* TaNbB in Cmcm, (041) surface: r2SCAN+rVV10 vacuum work function 4.85 eV
* As₂F₂OSr₂Ti₂ in I4/mmm: r2SCAN bulk modulus B0 81 GPa
* AlHf₂ in I4/mcm, start: r²SCAN: G0W0@r2SCAN hot-electron lifetime at 2 eV (G0W0) 4.9 fs, electron inelastic mean free path λ at 2 eV in the G0W0 approximation 1.8 nm, hot-hole lifetime at 2 eV (G0W0) 1.7 fs, G0W0 hole inelastic mean free path at 2 eV 0.8 nm, electron inelastic mean free path λ at 5 eV in the G0W0 approximation 0.5 nm
* CSbZr₂ in P6₃/mmc: r2SCAN bulk modulus B0 143 GPa
* Li₂Se₃Sn in Cc: r2SCAN+rVV10 phononic thermal conductivity κph parallel to the crystallographic a axis at 300 K from the BTE at the r2SCAN level 2.70 W/(m·K), r2SCAN lattice thermal conductivity κL in the b direction at 300 K from the phonon Boltzmann equation 2.55 W/(m·K), lattice contribution to the c-axis thermal conductivity at 300 K from Boltzmann transport theory at the r2SCAN level 3.72 W/(m·K), phonon mean free path at 50% cumulative lattice thermal conductivity at 300 K (BTE, r2SCAN) 53.4 nm, direction-averaged phonon thermal conductivity of the isotopically pure crystal at 300 K from the Boltzmann transport equation with r2SCAN 2.94 W/(m·K), four-phonon (4ph) share of scattering among the phonons responsible for heat transport at 300 K from the Peierls–Boltzmann equation in r2SCAN 16.2 %
* As₂In₂Rb in P6₃/mmc, (101̄2) surface plane: r2SCAN+rVV10 vacuum work function 2.30 eV
* Cu₃S₈Ta₂Tl₃ in C2: HSEsol calculated smallest direct gap 3.00 eV, calculated density 6.02 g/cc, energy relative to competing phases -5 meV per atom
* barium tritelluride (BaTe₃) in P4̄2₁m: r2SCAN+rVV10 net magnetization 0.00 μ_B/atom
* B2 CaTl: r2SCAN+rVV10 volume per atom 28.1 Å3/atom [measured: volume = 28.47 Å³/atom (diffraction)]
* Dy₂O₂Pb in I4/mmm: r2SCAN highest zone-centre vibrational wavenumber excluding the longitudinal-optical (LO) shift 563 1/cm, Raman scattering efficiency of the strongest peak in the 700–1400 cm⁻¹ range 0.0 10⁻⁹ per cm and steradian, total Raman scattering efficiency in the 700–1400 cm⁻¹ range (excluding LO modes) 0.0 10⁻⁹ per cm and steradian
* AsB₂P in I4̄2d: HSE06 calculated Eg 1.86 eV
* AgCuZnSiTe4 in I-4: r2SCAN+rVV10 calculated density 5.80 g/cc, energy relative to competing phases 28 meV per atom, E_coh 3.16 eV per atom
* Hg₃S₂Se in Fdd2: Boltzmann equation in r2SCAN+rVV10 mean fractional phonon linewidth at T = 300 K from r²SCAN Boltzmann transport calculations 21.05 %
* Hg₂Se₃TeZn₂ in C2: HSE06 calculated Eg 0.93 eV
* AlN₂Sc in Pmc2₁: r2SCAN volume per atom 12.1 Å3/atom
* Mo₃Nb₄Ti in P4/mmm: PBEsol room-temperature resistivity 15.9 μΩ·cm
* AsTeY in Pnma: r2SCAN+rVV10 maximum directional lattice thermal conductivity at 300 K from the Boltzmann transport equation with r2SCAN 7.24 W/(m·K)
* Sc4In2O9 in P-3c1: G0W0@r2SCAN calculated minimum direct G0W0 band gap without excitonic effects 5.89 eV
* GeHf in Pnma: r2SCAN, from the Fermi surface direction-averaged plasma frequency 2.56 eV
* Be₃F₉KZn in P6̄c2: BSE on r2SCAN linear dichroism at the Be 1s absorption edge 9.49 Mb, BSE depth of the lowest-energy Be K-edge XAS peak below the CBM 0.2 eV
* NiO₄Os in Cmmm: r2SCAN volume per atom 10.2 Å3/atom
* Pr₁₀Sb₃Te₃ in P6̄2m: r2SCAN+rVV10 volume per atom 30.9 Å3/atom
* perovskite BiO₃Sr: r2SCAN+rVV10 volume per atom 15.3 Å3/atom [measured: volume = 15.38 Å³/atom (diffraction)]
* Cu₃La₂Pd₄ in Cmce, (151) surface plane: r2SCAN vacuum work function 3.53 eV
* C₃NTi₄ in R3̄m: r2SCAN bulk modulus B0 271 GPa
* TeO3 in R-3c: HSE06 static εr 11.9
* Hg₃STe₂ in Imm2: r2SCAN+rVV10 spectral bandwidth of optical hyperbolicity 0.00 eV, CIELAB chroma C*ab 8, color coordinate L* 67, color coordinate a* -1, CIELAB b* 8, flat-surface absorptance averaged over the solar spectrum 67 %
* CrSi₃V₁₂ in Pmmm: r2SCAN volume per atom 12.8 Å3/atom
* MoNi2Rh in Pmm2: r2SCAN calculated Eg 0.00 eV
* CaSb₂Te₄ in R3̄m, wavelength: 850, thickness: 1500, diameter: 30, bias: 3, gap: HSE06, bands: hse06, electron mobility: 120, hole mobility: 36: HSE06, with r2SCAN's spin-orbit correction (remark: with an input set by hand) calculated photodiode band gap 0.53 eV
* magnesium metaborate (MgB₂O₄) in Pbcn: r2SCAN volume per atom 9.7 Å3/atom
* Y6MnBi2 in P-62m, (11-21) surface: r2SCAN surface formation energy 1.02 J m⁻²